Calculated properties

| crystal | space group | case | method | result | experiment |
|---|---|---|---|---|---|
| monoclinic Ga₃BN₂As₂ | #6 | - | PBEsol | lattice constant a 5.040 Å; lattice constant b 2.770 Å; lattice constant c 7.867 Å; density 6.020 g/cm³; mean distance to the nearest neighbour 1.949 Å; β of the conventional cell 92.57 ° | - |
| orthorhombic intermetallic TaPb₂ | #70 | +3% [010] uniaxial strain | r2SCAN | lattice constant a 5.786 Å; lattice constant b 10.29 Å; lattice constant c 19.72 Å; density 13.47 g/cm³; mean distance to the nearest neighbour 2.973 Å; shortest distance from Pb to its first shell of neighbours 2.948 Å | - |
| monoclinic Al₂Ge₂O₇ | #15 | - | r2SCAN | lattice constant a 7.161 Å; lattice constant b 7.741 Å; lattice constant c 9.724 Å; density 4.093 g/cm³; mean distance to the nearest neighbour 1.741 Å; β of the conventional cell 110.4 ° | a = 7.132, b = 7.741, c = 9.702 Å (diffraction structure refinement, on the paper's own axes) |
| orthorhombic Zn₃SSeTe | #44 | -3% [010] uniaxial strain | r2SCAN | lattice constant a 4.061 Å; lattice constant b 3.941 Å; lattice constant c 17.35 Å; density 5.202 g/cm³; mean distance to the nearest neighbour 2.433 Å; shortest distance from Se to its first shell of neighbours 2.445 Å | - |
| HfMnRhCo | F-43m | - | r2SCAN | lattice constant a 6.194 Å; density 11.05 g/cm³; mean distance to the nearest neighbour 2.682 Å | - |
| trigonal CdGeIn₂O₅ | #156 | - | r²SCAN+rVV10 | lattice constant a 3.336 Å; lattice constant c 12.35 Å; density 6.900 g/cm³; mean distance to the nearest neighbour 2.232 Å | - |
| orthorhombic magnesium zinc arsenide (Mg₂ZnAs₂) | #72 | +1.5% [001] uniaxial strain | r2SCAN | lattice constant a 6.471 Å; lattice constant b 10.88 Å; lattice constant c 5.613 Å; density 4.434 g/cm³; mean distance to the nearest neighbour 2.588 Å; shortest distance from As to its first shell of neighbours 2.535 Å | - |
| tetragonal intermetallic Nb₃ZnIn₂ | #123 | at 3 gigapascals | r2SCAN | lattice constant a 2.909 Å; lattice constant c 12.66 Å; density 8.890 g/cm³; mean distance to the nearest neighbour 2.839 Å; shortest distance from Zn to its first shell of neighbours 2.769 Å; longest distance from Zn to its first shell of neighbours 2.909 Å | - |
| monoclinic V₂OH₂F₂ | #15 | - | HSE06 | lattice constant a 12.62 Å; lattice constant b 4.765 Å; lattice constant c 5.250 Å; density 3.397 g/cm³; mean distance to the nearest neighbour 1.846 Å; β of the conventional cell 102.1 ° | - |
| C12H10Cl2CdN2O4 | P-1 | - | HSE06+D3 | lattice constant a 3.758 Å; lattice constant b 6.553 Å; lattice constant c 14.23 Å; density 2.074 g/cm³; mean distance to the nearest neighbour 1.269 Å | - |
| orthorhombic AlScGa₄Y₂N₈ | #38 | - | r2SCAN | lattice constant a 6.844 Å; lattice constant b 6.763 Å; lattice constant c 9.086 Å; density 5.059 g/cm³; mean distance to the nearest neighbour 1.987 Å | - |
| Co2Pd2Cu3 | Imm2 | +1% uniaxial strain along [100] | PBEsol | lattice constant a 2.641 Å; lattice constant b 3.562 Å; lattice constant c 18.13 Å; density 10.15 g/cm³; mean distance to the nearest neighbour 2.529 Å; shortest distance from Pd to its first shell of neighbours 2.549 Å | - |